Calculated properties

| compound | space group | case | experimental value | theory | remark | theoretical electronic band gap [eV] |
|---|---|---|---|---|---|---|
| ZrO2 | P42/nmc | -2% biaxial strain in the (001) plane | unstrained ZrO2 (tetragonal, P42/nmc): band gap 5.8 eV | GW (G0W0 from PBE) | - | 5.67 |
| tetragonal GeS2 | P4_2/nmc, #137 | - | GeS2 (amorphous): optical gap 3.07 eV | HSE06 | - | 2.02 |
| trigonal C7Si | P3m1, #156 | - | - | PBEsol | - | 0.86 |
| Cr2F3Cl3 | - | ultrathin sheet, in-plane uniaxial ε = +2.4%, ⊥ shortest lattice translation | - | HSE03 | - | 3.71 |
| monoclinic Bi4Ti3O12 | C2/m, #12 | (001)-plane biaxial strain: +1.6% | unstrained Bi4Ti3O12 (phase not stated): band gap 3.1 eV | PBE0 | - | 3.90 |
| trigonal WSSe | P-3m1, #164 | - | WSSe (P3m1): optical gap 1.84 eV (film, 1 layer, photoluminescence band centre) | HSE03 | - | 1.08 |
| orthorhombic InTaO4 | Cmmm, #65 | (100)-plane biaxial strain: -2% | - | PBEsol | - | 2.33 |
| B1 RbCl | - | - | band gap 8.5 eV (NaCl structure) | HSE06@PBE | - | 6.24 |
| monoclinic WTi3O8 | C2/m, #12 | (001)-plane biaxial strain: +2% | - | HSE06 | - | 0.00 |
| hexagonal TlGaS2 | P-6m2, #187 | - | TlGaS2 (monoclinic layered, C2/c): band gap 2.55 eV (10 K) | PBE+D3(BJ) | - | 0.28 |
| ZrTiO4 | Pnc2 | - | ZrTiO4 (alloy, Pbcn): band gap 3.65 eV (diffuse reflectance at room temperature) | HSE06 | - | 4.80 |
| monoclinic Sn4S5Se3 | Cm, #8 | - | SnS1.25Se0.75 (alloy, P-3m1): optical gap 1.71 eV (300 K, piezoreflectance) | HSE06@PBE | - | 1.25 |
| Sr2TiNbO6 | I4/m | -1% uniaxial strain along [100] | - | r2SCAN | - | 0.00 |
| orthorhombic Ba2TiSnO6 | Pmm2, #25 | (001)-plane biaxial strain: +2% | - | GLLB-SC | - | 3.49 |
| InP | - | (001)-plane biaxial strain: +2% | unstrained InP (sphalerite, F-43m): band gap 1.35 eV (at Γ) | PBEsol+SOC | doubtful: the gap is so narrow that the bands may be crossed or inverted | 0.12 |
| Cu2O | Pn-3m | - | band gap 2.06 eV (cuprite) | PBE+U | - | 0.80 |
| tetragonal CaPbHfTiO6 | P-42_1m, #113 | - | - | SCAN | - | 2.27 |
| K2Si2O5 | I41/a | +2% biaxial strain in the (110) plane | - | PBE+D3 | - | 4.54 |
| tetragonal RbNaPb2Cl6 | P4/mmm, #123 | - | - | PBE+D3 | - | 2.14 |
| orthorhombic Sr2ZrHfO6 | Amm2, #38 | - | - | HSE06@PBE | - | 5.39 |
| trigonal WMoS3Se | P3m1, #156 | (0001)-plane biaxial strain: -1% | - | GFN1-xTB (tight binding) | - | 1.38 |
| anatase-type SnO2 | - | (001)-plane biaxial strain: +1.2% | SnO2 (P42/mnm): band gap 3.7 eV (n-type) | GW (G0W0 from PBE) | - | 3.01 |
| LaYAl2O6 | P4/mmm | - | - | HSE06@PBE | - | 4.90 |
| tetragonal InBP2 | P-4m2, #115 | (001)-plane biaxial strain: +1.5% | - | PBEsol | - | 0.00 |